Computed values

Ge2 Te3 (space group P1, triclinic); DFT (PBEsol); volume 27 Å^3/atom
C<sub>5</sub>H<sub>7</sub>N<sub>11</sub>O<sub>6</sub> (space group P-1, triclinic), under 0.5 GPa pressure; r2SCAN+D3(BJ); volume 10 Å^3/atom [expt.: C5H7N11O6 (P-1) at ambient pressure: volume 9.97 Å³/atom (150 K, diffraction)]
Sr<sub>2</sub>SnS<sub>3</sub> (strontium tin sulfide) (space group Immm, orthorhombic); DFT (r2SCAN); volume 27 Å^3/atom
Ge5 Mg2 O8 Zn1 (space group P4mm, tetragonal), under 2 GPa pressure; rev-vdW-DF2; volume 13 Å^3/atom
intermetallic Au<sub>3</sub>Ag<sub>4</sub>In<sub>2</sub> (space group C2/m, monoclinic); DFT (PBEsol); volume 18 Å^3/atom
intermetallic CaCdSn (space group P6<sub>3</sub>/mmc, hexagonal); DFT (PBEsol); volume 26 Å^3/atom
intermetallic HfMnRhCo (space group F-43m, cubic); OFR2; volume 14 Å^3/atom
La4PbAsTe2 (space group P2/m); DFT (r2SCAN); volume 34 Å^3/atom
CdZnS<sub>2</sub> (cadmium zinc sulfide) (space group P3m1, trigonal), (0001) in-plane biaxial strain of -2%; Stillinger-Weber (force field); volume 22 Å^3/atom
LaY2Co2B2O3 (space group I4/mmm), -0.5% biaxial strain in the (001) plane; PET-OMat-S (machine-learned potential); volume 13 Å^3/atom
Mg4Hg2STe5 (space group P3m1); DFT (r2SCAN); volume 26 Å^3/atom
In<sub>5</sub>AlN<sub>6</sub> (indium aluminum nitride) (space group Pm, monoclinic); DFT (r2SCAN); volume 15 Å^3/atom
ZrTe (space group I41md); SCAN0; volume 24 Å^3/atom [expt.: ZrTe (P-6m2): volume 23.68 Å³/atom (diffraction)]
intermetallic Co<sub>4</sub>Pt<sub>5</sub>Ni (space group P4/mmm, tetragonal), under 1.5 GPa pressure; DFT (PBEsol); volume 13 Å^3/atom
intermetallic AgCu (space group P4/mmm, tetragonal), uniaxial [100] strain of +1%; DFT (r2SCAN); volume 14 Å^3/atom
AlB<sub>2</sub> (aluminum boride) (space group P6/mmm, hexagonal); DFT (LDA); volume 8 Å^3/atom
MnPd2Co3 (space group C2/m); HISS; volume 14 Å^3/atom
Ca3 Cu1 N2 O1 (space group P4/mmm, tetragonal), uniaxial [001] strain of +1%; HSE12s; volume 15 Å^3/atom
F2 Xe1 (space group Fm-3m, cubic); rVV10; volume 20 Å^3/atom
AuSn<sub>4</sub>InSb<sub>4</sub> (gold tin indium antimonide) (space group P2, monoclinic), under 1.5 GPa pressure; PET-OMAD-S (machine-learned potential); volume 26 Å^3/atom
H2 O1 Pu2 S1 (space group P-4m2, tetragonal); DFT (r2SCAN); volume 16 Å^3/atom
CdMnSe<sub>2</sub> (cadmium manganese selenide) (space group R3m, rhombohedral); SevenNet-0+D3(BJ) (machine-learned potential) (remark: not the ground state); volume 27 Å^3/atom
intermetallic TiNb<sub>2</sub>Ga<sub>3</sub> (space group Cmmm, orthorhombic); hybrid DFT (HSE06); volume 16 Å^3/atom
Co4LiIn3 (space group P4/mmm); DFT (r2SCAN); volume 14 Å^3/atom